DFT results

According to DFT-r2SCAN, Mn2Pt2Si (space group I4/mmm, No. 139) has a largest atomic moment of 3.85 μB, a magnetisation of 0.00 T, a size of the spin polarisation at Fermi level of 0.0 % and a lead of parallel spins over the best other order of -346 meV per magnetic atom. At the DFT-HSE06 level, Rb2KTlCl4 (space group R-3m, No. 166) shows a theoretical least direct gap of 5.69 eV. At the DD-RSH-CAM with spin-orbit coupling level, Cs4BaI6 (space group I4/mmm, No. 139) shows a theoretical band gap of 5.22 eV. When BaTeO3 (P21/m) is measured, the band gap is 3.7 eV (powder, diffuse reflectance). According to DFT-HSE06, BaTeO3 (space group R3c) has a theoretical band gap of 4.58 eV. At the r²SCAN+rVV10 level, BaSn(PO4)2 (space group C2/m, No. 12) shows a static dielectric constant of 9.3. According to at 0 K, r²SCAN+rVV10, CaSbO2I (space group I4mm) has a largest clamped Pockels coefficient r of 12.82 pm/V, a largest clamped n³r of 147.3 pm/V and a clamped n³r over the permittivity along the field in the best direction of 8.82 pm/V. According to r²SCAN+rVV10 with independent particles and HSE06's gap, at long wavelengths, K2TlAsS3 (space group P213, No. 198) (gap: HSE06, wavelength: 589, thickness: 500) has a long-wave birefringence by independent particles of 0.000. At the DFT-PBEsol level, MgPd2Cd2 (space group I4/mmm, No. 139) shows a net magnetic moment of 0.00 μB per atom. At the anisotropic Eliashberg theory in PBEsol level, TaRu3H (space group Pm-3m, No. 221) shows a superconducting temperature by anisotropic Eliashberg theory of 4.4 K. At the DFT-r2SCAN level, Bi4O7 (space group P212121, No. 19) shows an electronic permittivity of 6.51. At the DFT-r2SCAN level, Ba5Ac2Nb16O40 (space group P2/m, No. 10) shows a formation energy of -3.01 eV per atom. At the DFT-r2SCAN level, AuZnGe (space group F-43m) shows a net magnetic moment of 0.00 μB per atom. At the GW (G₀W₀@r²SCAN) level, Ba2HoTaO6 (space group I4/m) (remark: 4f levels left out) shows a theoretical band gap of 5.60 eV. According to DFT-r2SCAN, MgIn2Si2O8 (space group P21/c, No. 14) has a volume of 12.1 Å³ per atom. At the DFT-PBEsol level, LiTa2S4 (space group P-3m1) shows a resistivity at 300 K of 68.0 μΩ cm. According to DFT-r2SCAN, MoRu (space group Pmma, No. 51) has a volume of 14.6 Å³ per atom.